KCrF3 (I4/mcm): theory against experiment

Lattice constant a. Calculations give 5.828 Å with PBEsol. Measurements give 4.274 Å (tetragonal distorted perovskite), 6.051 Å (tetragonal perovskite, 258 K, powder XRD) and 6.052 Å (diffraction).

Lattice constant c. Calculations give 8.242 Å with PBEsol. Experiment gives 8.022 Å (diffraction), 8.025 Å (tetragonal perovskite, 258 K, powder XRD), 8.01 Å (tetragonal distorted perovskite) and 8.023 Å (tetragonal perovskite, 300 K, neutron powder diffraction).